- TiNi5BSi2 in Amm2: PBE mean density of states in a window of roughly ±0.4 eV centred on E_F 0.603 states/eV per atom
- hexagonal Ru₃Ga in P6₃/mmc, hexagonal, Si_Ga, 1 out of 6: PBE mean density of states in a window of roughly ±0.4 eV centred on E_F 1.308 states/eV per atom, DOS spin polarization near E_F 1.80 %, total magnetic moment per cell 3.29 μ_B, largest on-site spin moment 0.225 μ_B
- InGaAl2P4 in R3m, (11-20) surface, 9.8 Å film: PBE (remark: doubtful: it includes the strain energy of another functional's geometry) surface energy per unit area 0.7 J/m2
- ScInGa2O6 in R3: PBE lattice parameter a 5.270 Å, unit cell dimension c 13.99 Å, ρ 5.851 g/cm3, mean nearest-neighbour distance 1.987 Å, mean separation ⟨d⟩ between gallium and its 6 closest neighbors 2.053 Å
- open-framework elemental silicon (Si24) in Cmcm, orthorhombic: r2SCAN calculated smallest direct gap 0.775 eV [lab value: smallest direct gap 1.51 eV (single crystal, optical absorption)]
- orthorhombic ordered Ta₀.₅Nb₀.₅N in Imm2, orthorhombic, C_N (next to 4 Nb and 2 Ta), 1 out of 16: r2SCAN lattice parameter a 2.949 Å, b lattice parameter 11.51 Å, unit cell dimension c 5.115 Å, doped-site bond distance d_avg, averaged over the 6 nearest neighbours 2.220 Å, volume change per atom 0.293 %
- Bi3SbSeSTe4, neutral Sb-on-Bi antisite (next to 1 Se and 5 Te) in a sheet, 20-atom cell: PBEsol (remark: doubtful) CBM depth below vacuum 4.4 eV
- Y2PCl3 in P4/mmm, Si substituting for P, 1 in 4: PBEsol (remark: doubtful) mean density of states in a window of roughly ±0.4 eV centred on E_F 0.197 states/eV per atom
- rock-salt LuS in Fm-3m, (001) surface, 10.6 Å film: PET-OMAD-S (machine-learned potential) surface energy per unit area 0.3 J/m2
- tetragonal ordered Mg₂Sn₀.₅Ge₀.₅ in P4/mmm, tetragonal, Sb_Ge, 1 out of 4: revPBE calculated HOMO-LUMO energy gap ΔE_HL 0.000 eV
- HfZrSeS₂O₃, ultrathin sheet: HSEsol (remark: doubtful) CBM depth below vacuum 4.0 eV
- trigonal Hf₄TaS₆Te₄ in P-3m1, trigonal, neutral Sᵢ, 45-atom supercell: rVV10 mean density of states in a window of roughly ±0.4 eV centred on E_F 0.439 states/eV per atom
- MgZn3Te4 in P-43m, neutral Mg vacancy, 32-atom cell, from the pure elements: MACE-MPA-0 (machine-learned potential) formation enthalpy 2.5 eV
- monoclinic AlInB₄N₃P₃ in Cm, monoclinic: PBE+D4 (remark: doubtful: it includes the strain energy of another functional's geometry) ΔE_mix vs. Cm Al₂B₄N₃P₃ and Cm In₂B₄N₃P₃ 60.50 meV atom⁻¹
- monoclinic Ag₃AuIn₄N₄I₄ in C2, monoclinic: PBE+D3(BJ) (remark: doubtful: so small a gap may close between the k-points) calculated E_g 0.1 eV
- tetragonal ordered Cd₀.₂Hg₀.₈Te in I-4m2, tetragonal: PBEsol+D3 volume per atom 34 Å3/atom
- (010) monoclinic ordered Ta₀.₅Nb₀.₅Al₃ surface in C2/m, monoclinic, 5.7 Å thick: r2SCAN mean density of states in a window of roughly ±0.2 eV centred on E_F 0.557 states/eV per atom
- rhombohedral Al₂InGaO₆ in R3, rhombohedral: PBE (remark: doubtful: it includes the strain energy of another functional's geometry) formation energy per atom -2.3 eV per atom
- Hf₂Pt₂Se₇S, ultrathin sheet: HSE06 (remark: doubtful) CBM depth below vacuum 4.4 eV
- (100) orthorhombic ordered W₀.₂₅Mo₀.₇₅C surface in Imm2, orthorhombic, 4.3 Å thick: PBEsol surface energy per unit area 3.9 J/m2
- orthorhombic ordered TaSi₀.₅Ge₀.₅ in Imm2, orthorhombic, Bi_Si, 1 out of 8: PBE mean density of states in a window of roughly ±0.4 eV centred on E_F 0.441 states/eV per atom
- MnP-type platinum monosilicide: SevenNet-l3i5 (machine-learned potential) volume per atom 15 Å3/atom [lab value: volume 14.79 Å³/atom (diffraction)]
- ZnSnI₄Br₂, ultrathin sheet: rSCAN valence band maximum below the vacuum level 6.6 eV
- antifluorite sodium monoxide: r2SCAN (remark: doubtful: it includes the strain energy of another functional's geometry) formation energy per atom -1.4 eV per atom [lab value: formation enthalpy -415.9 kJ/mol (298 K)]
- rhombohedral InAlO₃ in R32, rhombohedral, Pb_Al, 1 out of 8: PBEsol (remark: doubtful: it includes the strain energy of another functional's geometry) ΔE_sub 6.3 eV
- WSSe, neutral Vac_W in a sheet, supercell size: 36 atoms, reference: pure elements: PET-OMat-S (machine-learned potential) formation enthalpy 4.8 eV
- ZrSSe in C2/m, sheet, 2 layers: LDA cleavage energy E_cl 0.3 J/m2
- wurtzite CdTe in P63mc, (11-20) surface, 6.9 Å film: PBEsol surface energy per unit area 0.3 J/m2
- monoclinic GeSiN₂O in Cm, monoclinic, S_N (next to 1 Ge and 2 Si), 25% S substitution: r2SCAN calculated maximum gap around the Fermi energy 2.096 eV, calculated HOMO-LUMO energy gap ΔE_HL 0.000 eV
- Pb3SeTe2 in P-3m1: PBEsol lattice parameter a 4.471 Å, unit cell dimension c 10.94 Å, ρ 8.381 g/cm3, mean nearest-neighbour distance 3.138 Å, minimum interatomic distance 3.071 Å
- ScInSi2O7 in C2: PBE harmonic average of the effective mass of holes over crystal directions 2.304 mₑ
- (100) orthorhombic Pt₂InAs surface in Pmn2₁, orthorhombic, 5.6 Å thick: PBE (remark: doubtful: it includes the strain energy of another functional's geometry) surface energy per unit area 1.0 J/m2